LiFeMo2O8 (lithium iron molybdenum oxide) (space group P-1)
functional: HSE06
magnitude of the largest Fe magnetic moment within atomic spheres: 4.03 Bohr magnetons
measured: ordered moment 4.23 μB (for Fe, 1.5 K, neutron powder diffraction)

Bi3FeCr2O12 (bismuth iron chromium oxide) (space group C2/c)
functional: HSE06
magnitude of the largest Fe magnetic moment within atomic spheres: 3.90 Bohr magnetons
magnitude of the largest O magnetic moment within atomic spheres: 0.13 Bohr magnetons

Ac3Ni2GaO9 (space group P-3m1)
functional: HSE06
magnitude of the largest Ni magnetic moment within atomic spheres: 1.21 Bohr magnetons
magnitude of the largest O magnetic moment within atomic spheres: 0.16 Bohr magnetons

LiTlMnBr6 (lithium thallium manganese bromide) (space group P312)
functional: HSE06
magnitude of the largest Mn magnetic moment within atomic spheres: 4.53 Bohr magnetons

Na2MnPd2O6 (space group C2/m)
functional: HSE06
magnitude of the largest Mn magnetic moment within atomic spheres: 4.16 Bohr magnetons

C10H8Br2CuN2 (space group C2/c)
functional: HSE06
magnitude of the largest Cu magnetic moment within atomic spheres: 0.66 Bohr magnetons

Ba3LaSn2O9 (barium lanthanum tin oxide) (space group P-3m1)
functional: HSE06
magnitude of the largest O magnetic moment within atomic spheres: 0.14 Bohr magnetons

CoBr2·6H2O (space group C2/m)
functional: HSE06
magnitude of the largest Co magnetic moment within atomic spheres: 2.62 Bohr magnetons

VP3O9 (space group P2_12_12_1)
functional: HSE06
magnitude of the largest V magnetic moment within atomic spheres: 1.56 Bohr magnetons

LiPbCrO4 (lithium lead chromium oxide) (space group Imma)
functional: HSE06
magnitude of the largest Cr magnetic moment within atomic spheres: 2.47 Bohr magnetons

Cs2NiBr5 (cesium nickel bromide) (space group I4mm)
functional: HSE06
magnitude of the largest Ni magnetic moment within atomic spheres: 1.22 Bohr magnetons

CuZrF6·4H2O (space group P2_1/c)
functional: HSE06
magnitude of the largest Cu magnetic moment within atomic spheres: 0.81 Bohr magnetons

Cu2ScCrO4 (space group P-3m1)
functional: HSE06
magnitude of the largest Cr magnetic moment within atomic spheres: 2.54 Bohr magnetons

Pm5Co2O12 (promethium cobalt oxide) (space group C2/m)
functional: HSE06
remark: 4f moments left out
magnitude of the largest Co magnetic moment within atomic spheres: 1.02 Bohr magnetons
magnitude of the largest O magnetic moment within atomic spheres: 0.30 Bohr magnetons

MnZr(AsO4)2 (space group I-4m2)
functional: HSE06
magnitude of the largest Mn magnetic moment within atomic spheres: 4.32 Bohr magnetons

Ba2NiF6 (barium nickel fluoride) (space group P-3m1)
functional: HSE06
magnitude of the largest Ni magnetic moment within atomic spheres: 1.75 Bohr magnetons
measured: Ba2NiF6 (tetragonal, I4/mmm): ordered moment 1.9 μB (for Ni, 4.2 K)

CoSiO3 (space group Pbca)
functional: HSE06
magnitude of the largest Co magnetic moment within atomic spheres: 2.64 Bohr magnetons

Sr3CeFe2O9 (strontium cerium iron oxide) (space group P-3m1)
functional: HSE06
magnitude of the largest Fe magnetic moment within atomic spheres: 3.51 Bohr magnetons

MnBr2·2H2O (space group C2/m)
functional: HSE06
magnitude of the largest Mn magnetic moment within atomic spheres: 4.21 Bohr magnetons

Na2MgFeF7 weberite
functional: HSE06
magnitude of the largest Fe magnetic moment within atomic spheres: 4.13 Bohr magnetons

Cs3AgHg2F9 (cesium silver mercury fluoride) (space group P-3m1)
functional: HSE06
magnitude of the largest Ag magnetic moment within atomic spheres: 0.52 Bohr magnetons

K2NaThF8 (potassium sodium thorium fluoride) (space group Pmmm)
functional: HSE06
magnitude of the largest F magnetic moment within atomic spheres: 0.48 Bohr magnetons

LiFeBr4 (lithium iron bromide) (space group I-4)
functional: HSE06
magnitude of the largest Fe magnetic moment within atomic spheres: 3.94 Bohr magnetons
magnitude of the largest Br magnetic moment within atomic spheres: 0.13 Bohr magnetons

YFeGe2O7 (space group C2/m)
functional: HSE06
magnitude of the largest Fe magnetic moment within atomic spheres: 4.05 Bohr magnetons

CsIrWO6 (space group Imma)
functional: HSE06
magnitude of the largest Ir magnetic moment within atomic spheres: 0.80 Bohr magnetons

CrP3O9 (space group P-6c2)
functional: HSE06
magnitude of the largest Cr magnetic moment within atomic spheres: 2.46 Bohr magnetons

CuFeBr2Cl2 (space group P1)
functional: HSE06
magnitude of the largest Fe magnetic moment within atomic spheres: 3.88 Bohr magnetons
magnitude of the largest Br magnetic moment within atomic spheres: 0.13 Bohr magnetons
magnitude of the largest Cl magnetic moment within atomic spheres: 0.12 Bohr magnetons

La2NiFeO6 (space group C2/m)
functional: HSE06
magnitude of the largest Fe magnetic moment within atomic spheres: 3.77 Bohr magnetons
magnitude of the largest Ni magnetic moment within atomic spheres: 1.48 Bohr magnetons

RuOCl2 (space group Immm)
functional: HSE06
magnitude of the largest Ru magnetic moment within atomic spheres: 0.77 Bohr magnetons

Y2Co2O7 (yttrium cobalt oxide) (space group R-3)
functional: HSE06
magnitude of the largest Co magnetic moment within atomic spheres: 1.08 Bohr magnetons

Cs2LiNiBr6 (cesium lithium nickel bromide) (space group P-3m1)
functional: HSE06
magnitude of the largest Ni magnetic moment within atomic spheres: 1.43 Bohr magnetons

K3FeCl5 (space group I422)
functional: HSE06
magnitude of the largest Fe magnetic moment within atomic spheres: 3.48 Bohr magnetons